| crystal | space group | system | functional | remark | result | measured |
|---|---|---|---|---|---|---|
| tetragonal strontium fluoride (SrF2) | P4/nmm | - | HSE | - | V/N 15.3 A^3/atom | SrF2 (Fm-3m): volume = 16.26 Å³/atom (diffraction) |
| triclinic AlAgSiTe2Se2 | P1 | - | rSCAN | doubtful: it includes the strain energy of another functional's geometry | formation energy from the elements -0.44 eV atom⁻¹ | - |
| Sn3TiSe8 | - | freestanding sheet, +1.5% in-plane uniaxial strain perpendicular to the shortest lattice vector, other dimensions fixed | MS0 | - | EA 5.76 eV | - |
| orthorhombic Au3SrBa | Amm2 | external pressure of 2 GPa | SOGGA | - | average DOS within approximately ±0.2 eV of the Fermi level 0.461 states/eV per atom | - |
| trigonal Sn2ZrS6 | P-31m | P-31m chemical order, 33% hetero-pairs | rev-vdW-DF2 | - | energy difference ΔE with respect to the P-31m arrangement having 67% dissimilar-atom pairs -48.46 meV atom⁻¹ | - |
| ScVCr2O6 | R3 | - | PBEsol+DMFT | not the ground state | largest long-lived d-shell local moment in the paramagnetic state 2.898 μ_B; max. d-shell μ_inst 3.041 μ_B | - |
| delafossite CuScO2 | R-3m | +3% (0001) biaxial strain | r²SCAN | doubtful | hole eff. mass (directional harmonic avg.) 1.038 mₑ | - |
| trigonal Zr4S6SeTe | P3m1 | - | rev-vdW-DF2 | - | average DOS within approximately ±0.4 eV of the Fermi level 0.230 states/eV per atom | - |